Computed values

With DFT-PBE, we obtain for a slab model of the (110) surface of Sn (about 10 Å thick, with Ge for the outermost Sn) a density of states within about 0.2 eV of the Fermi level of 0.633 states/eV per atom. Calculations on the neutral Ge vacancy in spinel Mg₂GeO₄ (28-atom cell) with MS2 yield a net spin moment of the cell of 4 μB. With DFT-PBEsol, we obtain for a rock-salt InN(110) slab (8.2 Å film) a surface energy of 1.7 J/m2. Calculations on Zr2Pt2Si3Ge in Pm with MACE-MPA-0 (machine-learned potential) yield a bulk modulus of 105 GPa. With DFT-r2SCAN, we obtain for a (100)-oriented surface of aluminum niobium oxide (AlNbO₄) in P2₁ (9.7 Å film) an electron affinity of 4.8 eV. With DFT-r2SCAN, we obtain for Sn substituting for Sb in Nb6BiSb in Pm-3 (1 in 4) a density of states within about 0.4 eV of the Fermi level of 0.725 states/eV per atom. Calculations on Si at the Al position in BAlN₂ in P4̄m2 (under -1% of biaxial strain in the (001) plane (on the ordered crystal's own axes), 1 in 8) with DFT-PBE (remark: doubtful: it includes the strain energy of another functional's geometry) yield a substitution energy of 2.0 eV. Calculations on the (110) surface of cubic CsO4Cl in F-43m (11.4 Å film) with PBE+D3(BJ) (remark: doubtful: the cells may differ in a second way, such as a distortion that only some of them made, so their differences needn't come from the stated change) yield an ionization energy of 6.7 eV. Calculations on NbMoSe₂Te₂ in P6̄m2 with DFT-r2SCAN (remark: doubtful: the average over energy may be far from the value at the Fermi level itself, and can even change the other way) yield a density of states within about 0.4 eV of the Fermi level of 0.486 states/eV per atom. With DFT-PBEsol, we obtain for ferroelectric LiNbO₃ a volume of 11 Å³/atom. In experiments on LiNbO3 (R3c), the volume is 10.61 Å³/atom (293 K, diffraction). Calculations on a TiMo₃CN(100) slab in Imm2 (6.4 Å film) with DFT (LDA) yield a density of states within about 0.2 eV of the Fermi level of 0.906 states/eV per atom. With DFT-r2SCAN, we obtain for Se at the Cl position in a sheet of cadmium chloride (CdCl₂) (1 in 24) a net spin moment of the cell of 1 μB and a largest spin moment on one atom of 0.487 μB. Calculations on cobalt copper silicide (CoCuSi₄) in R3̄m with MACE-MPA-0 (machine-learned potential) yield an elastic constant C44 of 25.66 GPa. Calculations on the neutral N vacancy (site 2 of 4) in yttrium scandium nitride (YSc₂N₃) in P2/m (24-atom cell, from the pure elements) with DFT-PBE yield a defect formation energy of 3.1 eV. Calculations on a (010)-oriented surface of aluminum selenide (Al₂Se₃) in Cc (13.4 Å film) with DFT-PBEsol yield a surface energy of 0.4 J/m2. Calculations on a sheet of HfPt3S3Te2Se3 with DFT-PBEsol yield a mean distance to the nearest neighbour of 2.478 Å, a height between the outermost atoms of 3.342 Å, a lattice constant a of 3.695 Å, a lattice constant b of 12.51 Å, a mean distance from Se to its 3 nearest neighbours of 2.551 Å and a mean distance from Te to its 3 nearest neighbours of 2.685 Å.